crystal & symmetry & functional & remark & ΔEf [eV/atom] & experiment \\
\hline
tetragonal Sc₂GaC₂ & I4/mmm & PET-OMAD-S (machine-learned potential) & - & -0.44 & - \\
A15 V₃Co & - & BLYP & - & -0.19 & - \\
tetragonal Sc₂AlN₃ & I4/mmm & LAK & doubtful: it includes the strain energy of another functional's geometry & -1.71 & - \\
tetragonal strontium disilicide & - & r2SCAN & doubtful: it includes the strain energy of another functional's geometry & -0.41 & formation enthalpy = -120.9 kJ/mol (298 K, Knudsen effusion mass spectrometry and weight loss) \\
tetragonal ScGaAl₂N₄ & I4̄ & PBEsol & - & -1.28 & - \\
cubic Ru₃Pd & Pm3̄m & rSCAN & doubtful: it includes the strain energy of another functional's geometry & 0.25 & - \\
rhombohedral NaNSe₃ & R3̄c & PBEsol & - & 0.20 & - \\
orthorhombic TiTaCu₂ & Pmmm & PBEsol & - & 0.02 & - \\
zircon-type scandium orthophosphate & I4₁/amd & AM05 & - & -3.04 & - \\
rhombohedral HfSiC₂ & R3m & r2SCAN & doubtful & -0.17 & - \\
cubic Ca₃GeP & Pm3̄m & PBE & - & -0.59 & - \\
rhombohedral HfTiC & R3m & LDA & - & -0.68 & - \\
trigonal MoAlN₂ & P3m1 & LDA & doubtful: it includes the strain energy of another functional's geometry & -0.91 & - \\
trigonal IrRhAl₂ & P3m1 & PET-OMat-S (machine-learned potential) & - & -0.35 & - \\
hexagonal ZrTaNb₂N₄ & P6̄m2 & rev-vdW-DF2 & doubtful: it includes the strain energy of another functional's geometry & -1.45 & - \\
cubic Mg₂FeBr₆ & Fm3̄m & r2SCAN & - & -0.75 & - \\
half-Heusler MgNiSb & - & r2SCAN & doubtful: it includes the strain energy of another functional's geometry & -0.45 & - \\
CsRb2I3 & P-3m1 & r²SCAN+D3(BJ) & - & -1.93 & - \\
NiAs-type SnCu & P6₃/mmc & r2SCAN & - & 0.00 & - \\
rock-salt TiC & Fm-3m & r2SCAN & - & -1.04 & formation enthalpy = -183.4 kJ/mol (298 K) \\
InAlN2 & P3m1 & r2SCAN & - & -0.73 & - \\
tetragonal Ge₃Si₅ & P4̄m2 & PBEsol & - & 0.01 & - \\
trigonal VMoCSi & P3m1 & MACE-MPA-0 (machine-learned potential) & - & -0.21 & - \\
hexagonal Ag₂CuIn & P6̄m2 & PET-OMAD-S (machine-learned potential) & - & 0.13 & - \\